Calculated properties

Rb2PdF6 in Fm-3m, No. 225, (001) in-plane biaxial strain of -2% / rev-vdW-DF2 / volume 17.2 Å^3/atom; vs measured: unstrained Rb2PdF6 (Fm-3m): volume 17.48 Å³/atom (diffraction)
Mo7CrN8 in P3m1, +3.6% biaxial strain in the (0001) plane, other dimensions held / PBEsol / elastic strain energy 53.24 meV per atom / average in-plane normal stress (+ tensile, − compressive) 22.62 GPa
niobium pentoxide in Cmmm, No. 65, +1.6% uniaxial strain parallel to [100] / PBE / volume 14.2 Å^3/atom; vs measured: unstrained Nb2O5 (C2/c): volume 11.91 Å³/atom (diffraction)
Ru2Cu3 in R-3m, No. 166 / PBE / electronic density of states near the Fermi level (within about 0.2 eV) 0.764 states/eV per atom
GaN in Fm-3m, on the lattice of AlN / PET-OMAD-S (machine-learned potential) / bulk modulus K 377 GPa; vs measured: GaN (NaCl type, Fm-3m): bulk modulus 208 GPa (high-pressure phase, equation-of-state fit, high-pressure X-ray diffraction)
HfSSe, two-dimensional crystal, uniaxial strain εxx = -1.6%, x ∥ shortest lattice vector / SevenNet-0 (machine-learned potential) / elastic strain energy 1.752 meV per atom / in-plane uniaxial stress (+ tensile, − compressive) -0.891 N/m
ordered ZnS0.5Se0.5 in P-4m2, No. 115, (001)-plane biaxial strain: -2.4%, cell clamped out of plane / PBEsol (remark: without LO-TO splitting) / highest-frequency Γ mode without LO–TO splitting 310 cm^-1
Sr2ZrRuO6 in P4/mmm, No. 123 / SevenNet-0 (machine-learned potential) / bulk modulus K 150 GPa
LiAuTaCl6 in R3, -3% uniaxial strain along [1-100] / rev-vdW-DF2 (remark: doubtful: the average over energy may be far from the value at the Fermi level itself, and can even change the other way) / electronic density of states near the Fermi level (within about 0.2 eV) 0.632 states/eV per atom
GeSc2S2Te2 in R3m, at 1.5 GPa / rVV10 / crystallographic density Dx 4.424 g/cm3 / avg. NN distance rNN 2.666 angstrom / d_avg (Sc site to first-shell neighbours) 2.964 angstrom
AlGa5N6 in Cm / GFN1-xTB (tight binding) (remark: without LO-TO splitting) / highest-frequency Γ mode without LO–TO splitting 514 cm^-1
ordered Ca0.5Sr0.5TiO3 in Pmm2, No. 25, +2.25% uniaxial strain parallel to [100] / r2SCAN / calculated E_gap 2.39 eV
Ga2Al3NP4 in Cm / GFN1-xTB (tight binding) / volume 19.7 Å^3/atom
Hg4CdSeTe4 in R3m, on the lattice of Hg4ZnSeTe4 / PBEsol / avg. NN distance rNN 2.735 angstrom / ⟨dNN⟩ (Cd site, 4-fold coordination) 2.769 angstrom
ordered Ga0.5In0.5N in P-4m2, No. 115, at 1.5 GPa / r2SCAN+rVV10 / calculated E_gap 0.66 eV; vs measured: Ga0.5In0.5N (alloy, wurtzite, P63mc): band gap 1.75 eV (film, 295 K, optical absorption)
selenium disulfide in C2, No. 5, (010) in-plane biaxial strain of -1% / LDA / elastic strain energy 1.258 meV per atom / average in-plane normal stress (+ tensile, − compressive) -0.835 GPa
ordered Sn0.1Ge0.7Si0.2 in R3m, No. 160, (0001) in-plane biaxial strain of +2% / optB88-vdW (remark: doubtful) / electronic density of states near the Fermi level (within about 0.2 eV) 0.038 states/eV per atom
AgAuSn8 in C222, No. 21 / r2SCAN / volume 25.6 Å^3/atom
B2AsSb in P-4m2, No. 115 / WC / volume 16.1 Å^3/atom
ordered Sn0.5Ge0.5 in P6_3mc, No. 186 / GFN1-xTB (tight binding) / C44 19.20 GPa / Hill-averaged Poisson ratio 0.341 / Vickers hardness HV from an empirical formula 3.504 GPa / polycrystalline P-wave velocity 4.133 km s⁻¹ / S-wave velocity of the polycrystalline material 2.032 km s⁻¹ / θD from elastic constants 223.0 K
TiTaAlC in P-3m1, No. 164 / AM05 / electronic density of states near the Fermi level (within about 0.2 eV) 0.272 states/eV per atom
CaFeIn4 in Cmcm, No. 63 / PBE / volume 23.9 Å^3/atom
TaRuIrCo in Pmmm, No. 47 / PET-OMat-S (machine-learned potential) (remark: without LO-TO splitting) / highest-frequency Γ mode without LO–TO splitting 204 cm^-1
ordered Ga0.2Al0.8As in Imm2, No. 44, +1% uniaxial strain parallel to [001] / LDA / softest optical mode frequency at q = 0 (negative if unstable) 66.81 cm^-1 / average high-frequency dielectric constant 10.22 / direction-averaged n(0) 3.197
Ti8CN7 in Cmmm, No. 65, (001) in-plane biaxial strain of +3% / r2SCAN / volume 10.1 Å^3/atom
ZrWSn2S4 in P-6m2, +1.5% biaxial strain in the (0001) plane / rev-vdW-DF2 / out-of-plane strain ε⊥ for the (0001) orientation -0.689 %
KBiHf2O6 in C2/m, No. 12 / PBE / bulk modulus K 80 GPa
MgMn3Se4 in P-4m2 / HSE06 / net magnetic moment μ 0.00 Bohr magnetons per atom
ordered CuIn0.5Al0.5S2 in I-4, No. 82, (001) in-plane biaxial strain of -2% / PBE+D3(BJ) / volume 19.5 Å^3/atom
AlPO4 in P-421m / HSE06 / calculated direct gap Eg,dir 5.575 eV
TaNb2AsO10 in Pm, No. 6, at 2.5 GPa / RPBE / volume 14.8 Å^3/atom
Mg3ZnCd2S3Se3 in Cm, -1.5% uniaxial strain along [010] / GLLB-SC / harmonic mean of the directional hole effective masses 0.519 m_0